First-principles data

Crystal; Space group; Method; Volume [Å³ per atom]; experiment
Si(SO4)2; P-3; r2SCAN+D4; 11.2; -
Ca3GeO5; Pmn21; r²SCAN; 14.4; -
elpasolite Cs2LiLaCl6; -; r2SCAN+rVV10; 29.9; -
HgTa2O6 (mercury tantalum oxide); P-31m; r2SCAN+rVV10; 12.9; -
K4NaAlO4 (potassium sodium aluminum oxide); I-4; r²SCAN; 17.3; -
La2RhCuAs2 (lanthanum rhodium copper arsenide); P-6m2; GGA-PBEsol; 21.2; -
Co2P-type MnFeP; -; GGA-PBE; 11.2; -
HfSnO4 (hafnium tin oxide); Pmmm; r2SCAN+rVV10; 12.3; -
K2TiTeO6; R3; r²SCAN; 14.7; -
KLi3Nb4O8; P-3m1; r²SCAN; 10.3; -
Na2CoIrS4 (sodium cobalt iridium sulfide); P2/m; r2SCAN+rVV10; 16.8; -
CsBa2PdH5 (cesium barium palladium hydride); I4/mcm; r²SCAN; 19.6; -
BaFeO3; R3m; r²SCAN; 13.0; volume = 13.08 Å³/atom (293 K, diffraction)
NpSn2Ge (neptunium tin germanide); P4/mmm; r²SCAN; 23.5; -
PbHfO4 (lead hafnium oxide); P-421m; r2SCAN+rVV10; 13.2; -
YNi4Cu; P63/mmc; r²SCAN; 13.4; -